First-principles data

Calculations on rhombohedral AgHgF3 (R3c, #161) with DFT-HSE06 yield a theoretical direct gap E_g^dir of 1.65 eV.
Calculations on monoclinic K3AlO3 (C2/m, #12) with DFT-HSE06 yield a theoretical direct gap E_g^dir of 4.62 eV.
With r²SCAN+rVV10, we obtain for the half-Heusler LiMgSb (211) surface (F-43m, #216) a specific surface energy of 0.81 J/m².
Calculations on the (0001) surface of KZnP (P63/mmc) with DFT-r2SCAN (remark: may be polar) yield a specific surface energy of 0.93 J/m².
Calculations on cubic Pu3Al (Pm-3m, #221) with DFT-r2SCAN yield a shear modulus μ of 40 GPa and a Young's modulus (Y) of 97 GPa.
Calculations on monoclinic ordered Ba0.5Sr0.5Al2O4 (P21, #4) with diffusion Monte Carlo on cohesion (with LDA's fixed nodes, against r²SCAN) yield a DMC correction to the cohesive energy of -0.02 eV atom⁻¹.
With DFT-HSE06, we obtain for cubic lanthanum aluminum oxide (Pm-3m, #221) a magnetization M of 0.00 μB/atom.
In the lab, Zr2Al3 (Fdd2) shows a formation enthalpy of -270 kJ/mol (Knudsen effusion). With DFT-r2SCAN, we obtain for orthorhombic Zr2Al3 (Fdd2, #43) a heat of formation of -0.57 eV atom⁻¹.
Calculations on the monoclinic fluorophenol (110) surface (P21, #4) with r²SCAN+rVV10 yield a specific surface energy of 0.17 J/m².
Calculations on the trigonal Ge3Te2Se (10-11) surface (P-3m1, #164) with r²SCAN+rVV10 (remark: perhaps lowered by a distortion) yield a specific surface energy of 0.37 J/m².
Calculations on orthorhombic Ti3CAs (Cmcm, #63) with DFT-r2SCAN yield a density of 5.59 g/cm^3, an energy relative to competing phases of -44 meV atom⁻¹, an atomisation energy per atom of 5.94 eV atom⁻¹ and a density of states at the Fermi level of 0.46 per eV per atom.
With DFT-HSE06, we obtain for orthorhombic Ba4Fe4O11 (Amm2, #38) a theoretical direct gap E_g^dir of 2.18 eV.